DFT results

Formula; Symmetry; Functional; Theoretical band gap [eV]; measured
NiIn5V6O24; #2; r2SCAN+U; 0.71; -
ZrCuAuP2; #156; r2SCAN meta-GGA; 0.00; -
Bi7Cu8Au(P2Se6)8; C2; HSE06+D3; 0.85; -
NaSr4SiS4; #50; HSE06 hybrid DFT; 1.53; -
HfTiN2I2; #13; rev-vdW-DF2; 0.50; -
KCuTe; #194; HSE06 hybrid DFT; 1.75; -
Zr4Tl2C3; #166; r2SCAN meta-GGA; 0.00; -
Sc3Ir2Au2; I4/mmm; r2SCAN meta-GGA; 0.00; -
Ta2Co2GaSb; I-42d; HSE06 hybrid DFT; 1.44; -
AuScW2O8; #15; HSE06 hybrid DFT; 2.53; -
Li2CdGeO4; #4; HSEsol; 4.08; -
fergusonite LaNbO4; C2/c; HSE06 hybrid DFT; 5.26; band gap 4.35 eV (monoclinic fergusonite, powder, UV-vis diffuse reflectance)